DFT results

Li2CoTeO6 [P1, triclinic] | r2SCAN+U | ΔE_f -1.5 eV atom⁻¹
BaAlF5 (barium aluminum pentafluoride) [Cmcm, orthorhombic] | DFT-r2SCAN | theoretical density 4.21 g/cm^3 | ΔE vs. competing phases 23 meV/atom | cohesive energy (E_coh) 5.48 eV atom⁻¹ [measured: BaAlF5 (α, orthorhombic, P212121): density = 4.53 g/cm³ (powder)]
antiperovskite La3InN | DFT-r2SCAN | atomic volume 27 Å³ per atom [measured: volume = 26.96 Å³/atom (diffraction)]
Cs2PoTeO6 [Fm-3m] | r2SCAN+rVV10 | compression modulus 134 GPa
La2V2O3Se2 [I4/mmm, tetragonal], double counting: following, kelvin: 600 | PBEsol+DMFT at 600 K, paramagnetic | E_g (DMFT, paramagnetic) 1.0 eV | largest persistent on-site moment along one axis in the paramagnetic DMFT solution 2.8 μB | max. local √⟨m_z²⟩ (DMFT) 2.95 μB
CsCoFeO4 [I-4, tetragonal] | r2SCAN+rVV10 | ΔE_f -1.5 eV atom⁻¹
HfN (hafnium mononitride) [R-3m, rhombohedral] | DFT-r2SCAN | net spin moment 0.0 μB per atom
Mg2PN3 [Cc, monoclinic] | DFT-r2SCAN | computed direct band gap 4.07 eV